Simulation summary

compound	space group	case	measured	method	remark	result
CoPt5	P4/mmm	-	-	EAM (force field)	-	compression modulus 269 GPa
CdTiO₃ (cadmium titanate)	I4/mcm	-	CdTiO3 (Pna21): volume 11.03 Å³/atom (diffraction)	GGA-PBEsol	-	mean atomic volume 11.0 A^3/atom
Hf₂TiO₅	Cmc2₁	at 4 GPa	-	r²SCAN	-	calculated band gap 0.40 eV
Lu₂ScInN	P4/mmm	-	-	PET-OMat-S (machine-learned potential)	-	compression modulus 97 GPa
SnGeSi₂O₈	Pm	-	-	mTASK	-	direction-averaged hole mass m_h (harmonic mean) 1.377 mₑ
PdAgZnIn	F4̄3m	-	-	r²SCAN	-	mean atomic volume 16.6 A^3/atom
MgCdY6Si4	P4/mmm	-	-	r²SCAN	without LO-TO splitting	highest-frequency Γ mode without LO–TO splitting 233 cm⁻¹
InAl₄N₂Sb₃	R3m	-	-	HSE	-	calculated band gap 0.00 eV
K2Ti4O9	C2/m	at 4 GPa	K2Ti4O9 (C2/m) at ambient pressure: band gap 3.54 eV (optical absorption edge)	HSE	-	calculated band gap 4.96 eV
NiGe₂P₃	Cm	keeping the NiSi₂P₃ lattice	-	PBEsol+DMFT	-	max. long-lived d moment (PM state) 0.069 Bohr magnetons; largest instantaneous d-shell magnetic moment 0.978 Bohr magnetons; mass enhancement factor 1.118
CrGeO₄	P4̄2₁m	keeping the MoGeO₄ lattice	-	TASK	-	magnetization M 0.33 Bohr magnetons per atom
Co₂B (dicobalt boride)	I4/mcm	-	ordered moment 0.76 μB (tetragonal I4/mcm, for Co, magnetization)	OFR2	-	near-Fermi-level density of states (DOS, window half-width ≈ 0.2 eV) 0.816 states/eV per atom; spin polarization near the Fermi level -43.98 %; maximum atom-resolved spin moment 1.170 Bohr magnetons
Sc₂BC₂	I4/mmm	(001)-plane biaxial strain: +0.75%	-	MACE-MPA-0 (machine-learned potential)	without LO-TO splitting	highest-frequency Γ mode without LO–TO splitting 1326 cm⁻¹
CoPd₇	Fm3̄m	-	-	EAM (force field)	-	v_L (polycrystal) 4.887 km s⁻¹; S-wave velocity of the polycrystalline material 2.214 km s⁻¹; θ_D from the mean sound velocity 305.9 K
Hf₃Zr₂NbN₆	P3m1	-	-	PET-OMAD-S (machine-learned potential)	-	G_VRH 145.0 GPa; Hill-averaged Young's modulus 364.2 GPa; elastic modulus C11 451.3 GPa; elastic modulus C12 155.8 GPa; elastic modulus C13 139.2 GPa; elastic modulus C33 465.3 GPa
TiNbRh6In4	Cmmm	-	-	r2SCAN+SOC	doubtful: it includes the strain energy of another functional's geometry	E_f -0.56 eV per atom